How well do first-principles methods describe nickeline (NiAs) (P63/mmc)?

Density: calculated: r2SCAN-L 7.69 g/cm³; PBEsol 7.989 g/cm³; r2SCAN+rVV10 7.95 g/cm³; r²SCAN 7.87 g/cm³; PBE 7.627 g/cm³ | lab: 7.784 g/cm³ (niccolite, 298 K); 7.77 g/cm³ (NiAs type, X-ray density); 7.57 g/cm³ (niccolite, 273 K)
Volume: calculated: LDA 13.51 Å³/atom; PBEsol 13.89 Å³/atom; PET-OMAD-S (machine-learned potential) 13.97 Å³/atom; MS2 13.73 Å³/atom; PET-OMat-S (machine-learned potential) 14.37 Å³/atom; SevenNet-l3i5 (machine-learned potential) 14.46 Å³/atom; vdW-DF2 16.2 Å³/atom; AM05 13.71 Å³/atom; SevenNet-0 (machine-learned potential) 14.44 Å³/atom; r2SCAN+rVV10 13.95 Å³/atom; vdW-DF-C09 14.22 Å³/atom; r²SCAN 14.09 Å³/atom; PBE 14.55 Å³/atom; revPBE 14.89 Å³/atom | lab: 14.07 Å³/atom (diffraction)
Melting point: calculated: PBEsol 1164 K | lab: 1241 K